Calculated properties

InBAlN3 (#4) / DFT-PBEsol / ⟨dNN⟩ (B site, 4-fold coordination) 1.610 Å
diopside (CaMgSi2O6) (#15), +1.5% uniaxial strain parallel to [010] / PET-OMat-S (machine-learned potential) / energy difference ΔE with respect to the unstrained lattice 1.023 meV/atom / uniaxial stress (tension positive) 1.927 GPa
D022 VPt3 (I4/mmm), -2% uniaxial strain along [110] / optB88-vdW / magnetization M 0.15 Bohr magnetons per atom [experiment: unstrained VPt3 (I4/mmm): saturation moment per atom = 0.025 μB (4.2 K, high-field magnetization to 150 kOe)]
In2GaAlO6 (#187), +1.6% uniaxial strain parallel to [0001] / DFT-PBE (remark: without LO-TO splitting) / highest phonon wavenumber at q = 0 (without LO–TO splitting) 667 cm⁻¹